Calculated properties

According to r²SCAN+rVV10, rhombohedral FePd (space group R-3m) (remark: doubtful: it includes the strain energy of another functional's geometry) has a ΔH_f of -0.03 eV/atom.

At the PW91 level, SbO2 (space group P42/mnm) shows a ΔH_f of -1.05 eV/atom. When Sb2O4 (phase not stated) is measured, the formation enthalpy is -895 kJ/mol (298 K).

According to TPSS, cubic LaYAl₂O₆ (space group Fm-3m) (remark: doubtful: it includes the strain energy of another functional's geometry) has a ΔH_f of -3.39 eV/atom.

According to MACE-MPA-0 (machine-learned potential), trigonal Ti₂Si₃C₅ (space group P3m1) has a ΔH_f of -0.12 eV/atom.

At the GGA-PBEsol level, hexagonal Mn₃Pd (space group P-6m2) (remark: doubtful) shows a ΔH_f of 0.10 eV/atom.

At the rSCAN level, orthorhombic Pt₃Cd₃Sn₂ (space group Pmm2) (remark: doubtful: it includes the strain energy of another functional's geometry) shows a ΔH_f of -0.16 eV/atom.

According to SevenNet-l3i5 (machine-learned potential), NaHF2 (space group R-3m) has a ΔH_f of -2.28 eV/atom. Measurements on it find a formation enthalpy of -920.5 kJ/mol (298.15 K, evaluated thermochemical table).

According to PBE+U, orthorhombic EuRe₂BSi (space group Cmcm) has a ΔH_f of -0.19 eV/atom.

At the GGA-PBEsol level, orthorhombic Ru₃Pt (space group Immm) shows a ΔH_f of 0.41 eV/atom.

According to r2SCAN meta-GGA, 1T-SnSe₂ (remark: doubtful: it includes the strain energy of another functional's geometry) has a ΔH_f of -0.41 eV/atom. In the lab, it shows a formation enthalpy of -124.7 kJ/mol (298 K).

At the PW91 level, tetragonal Ta₂NbC₂Si (space group I4mm) (remark: doubtful: it includes the strain energy of another functional's geometry) shows a ΔH_f of -0.35 eV/atom.

According to MACE-MPA-0 (machine-learned potential), orthorhombic NbWMo₂Ge₈ (space group Pmmm) has a ΔH_f of -0.14 eV/atom.